Calculated properties

Crystal, Space group, Method, Result, experiment
cobalt pentlandite (Co9S8), -, DFT (r2SCAN), density 5.70 g cm⁻³; signed distance to the hull of all other phases (positive above) 16 meV per atom; cohesive energy Ec 4.32 eV per atom; N(EF) 0.30 per eV per atom, "density 5.34 g/cm³ (pentlandite, X-ray cell), cohesive energy 4.23 eV per atom"
BaHg(CO3)2, "P21/c, #14", DD-r²SCANH with spin-orbit coupling, lowest direct band-to-band transition energy minus band gap in DD-r2SCANH 0.24 eV, -
GdScTa2B6, Pmc21, DFT (r2SCAN), total magnetic moment per atom 0.0 Bohr magnetons per atom, -
NaVO3, "Pnma, #62", DFT (r2SCAN), density 2.78 g cm⁻³; cohesive energy Ec 5.34 eV per atom, "density 2.92 g/cm³ (β, metamunirite, calculated from unit cell, X-ray)"
Gd2Ru3Ge5, "Ibam, #72", DFT (r2SCAN), calculated band-gap energy 0.0 eV, -
Cs2NaGdF6, Fm-3m, DFT (PBE), cell volume per atom 20 Å3/atom, -
Na2Cu2ZrS4, C2/m, r²SCAN+rVV10, cell volume per atom 18 Å3/atom, -
CsLa4Sb3Se2, R3m, hybrid DFT (HSE06), total magnetic moment per atom 0.0 Bohr magnetons per atom, -
orthorhombic GeSe, -, rev-vdW-DF2, density 5.36 g cm⁻³; signed distance to the hull of all other phases (positive above) 9 meV per atom, "density 5.6 g/cm³ (orthorhombic, 298 K)"
Sr3Er4O9, R3, DFT (r2SCAN), E_f -3.6 eV per atom, -
Li3ScBr6, "C2/m, #12", hybrid DFT (HSE06), calculated minimum direct band gap 4.44 eV, -
ZnSn2Cl6, "R3, #146", r²SCAN+rVV10, density 3.63 g cm⁻³; signed distance to the hull of all other phases (positive above) 33 meV per atom; cohesive energy Ec 3.09 eV per atom, -
PbMnF6, "R-3, #148", hybrid DFT (HSE06), largest atom-resolved magnetic moment 2.53 μ_B; μ_0M_s 0.00 T, -
Li2AgLuCl6, "P-31c, #163", DFT (r2SCAN), density 3.76 g cm⁻³; signed distance to the hull of all other phases (positive above) 17 meV per atom; cohesive energy Ec 3.78 eV per atom, -
YAgTe2, "R-3m, #166", DFT (r2SCAN), E_f -1.0 eV per atom, -
La3CrN3, "P63/m, #176", DFT (r2SCAN), density 6.58 g cm⁻³; signed distance to the hull of all other phases (positive above) 107 meV per atom; cohesive energy Ec 5.43 eV per atom; N(EF) 0.37 per eV per atom, -
AgBiF7, Imma, r²SCAN+rVV10, total magnetic moment per atom 0.0 Bohr magnetons per atom, -
NaMn4AsSe3, "P4mm, #99", r²SCAN+rVV10, E_f -0.8 eV per atom, -
LuGeSi, "I41/amd, #141", DFT (PBE), total magnetic moment per atom 0.0 Bohr magnetons per atom, -
NiB, P213, DFT (r2SCAN), cell volume per atom 8 Å3/atom, NiB (Cmcm): volume 8.02 Å³/atom (diffraction)
TaRhSn, "P63/mmc, #194", r²SCAN+rVV10, cell volume per atom 17 Å3/atom, -
LiOH·3H2O, Cm, r²SCAN+rVV10, total magnetic moment per atom 0.0 Bohr magnetons per atom, -
thortveitite-type In2Ge2O7, C2/m, DFT (r2SCAN), calculated minimum direct band gap 2.75 eV, band gap 4.43 eV
K2AsH, "Cmcm, #63", hybrid DFT (HSE06), calculated minimum direct band gap 1.89 eV, -